When LiCaPO4 [P63] is calculated with DFT-r2SCAN, the computed electronic band gap is 6.10 eV.
When Ca₂TaNbO₄F₂ [Pma2] is calculated with DFT-HSE06, the computed electronic band gap is 2.23 eV.
We ran DFT-HSE06 on Ca₂ZnAs₂ [Pm] and found that its computed electronic band gap is 0.66 eV.
We ran DFT-HSE06 on hafnium dichloride [P6₃/mmc] and found that its computed electronic band gap is 1.33 eV.
We ran HSE06 with spin-orbit coupling on silicon diselenide [I-42d] and found that its computed electronic band gap is 3.33 eV. When SiSe2 (phase not stated) is measured, the band gap is 2.4 eV.
We ran DFT-HSE06 on alpha-tin selenide and found that its computed electronic band gap is 0.47 eV. As measured, it has a band gap of 0.8 eV (orthorhombic layered (GeS type), single crystal, 300 K, optical reflectance).
When Cu₂CdSiTeSe₃ [Cm] is calculated with DFT-HSE06, the computed electronic band gap is 1.40 eV.
We ran r²SCAN+U on V2WO6 [P42/mnm] and found that its computed electronic band gap is 0.98 eV.
We ran DD-r²SCANH on MgBeSiO4 [Pnma] and found that its computed electronic band gap is 8.86 eV.
When rhombohedral neodymium aluminate is calculated with GW (G0W0 from r²SCAN) (remark: 4f levels left out), the computed electronic band gap is 6.66 eV.
When tetragonal Ruddlesden–Popper La4310 is calculated with DFT-r2SCAN, the computed electronic band gap is 0.00 eV.
When Tb₃O₄F [R-3m] is calculated with DFT-r2SCAN (remark: 4f levels left out), the computed electronic band gap is 4.76 eV.